crystal  space group  case  experiment  theory  remark  calculated band-gap energy [eV]
LaAgO2  P63/mmc  at 10 GPa  -  GW (G0W0 from PBE)  -  4.35
wurtzite-derived N4WZn3  -  -1.2% biaxial strain in the (100) plane  unstrained N4WZn3 (Pmn21): band gap = 4.0 eV (powder, diffuse reflectance)  PBE0@PBE  -  4.72
rutile (O2Ti)  -  -0.5% biaxial strain in the (001) plane  unstrained O2Ti (rutile, P42/mnm): band gap = 3.05 eV (298 K)  GW (G0W0 from PBEsol)  -  3.26
Sc2InGaO6  R3  -2.25% uniaxial strain along [11-20]  -  hybrid DFT (HSE06)  -  4.78
monoclinic Al2O8SnW  No. 8  +3.38% shear strain between [100] and [010]  -  HSE06@PBE  -  3.82
monoclinic Ge3S4Sn  No. 6  -  Ge0.75Sn0.25S (Pnma): band gap = 1.4 eV (nanostructure, diffuse reflectance)  PBE0@PBE  -  2.16
monoclinic Al2As3BiGa2  No. 6  +1.5% biaxial strain in the (001) plane  -  HSEsol  doubtful: the step to a band edge, which was taken from another method's bands, may not hold here  0.00
rhombohedral CNNbW  No. 160  on the lattice of TaNbCN  -  DFT (PBE)  -  0.00
orthorhombic O6Pb2SnZr  No. 25  -  -  DFT (PBEsol)  -  1.94
cubic LaPb3  No. 221  on the lattice of LaIn3  unstrained LaPb3 (Cu3Au type, Pm-3m): band gap = 0 eV (a metal, no gap)  PBE+D3  -  0.00
Sn2GeSi  P-4m2  +0.5% biaxial strain in the (001) plane  -  PBE+D3(BJ)  -  0.00
rhombohedral Ga2InO6Sc  No. 146  -  -  DFT (PBE)  -  2.86
rhombohedral GaN4ScY2  No. 160  -  -  DFT (PBEsol)  -  0.50
rhombohedral HfN5NbTi3  No. 160  -1% biaxial strain in the (0001) plane  -  DFT (LDA)  -  0.00
tetragonal Ba2LaNa3O6  No. 123  -  -  DFT (PBE)  -  0.00
trigonal Ga2In2SSe3  No. 156  +1.2% biaxial strain in the (0001) plane  -  HSE06@PBE  -  0.96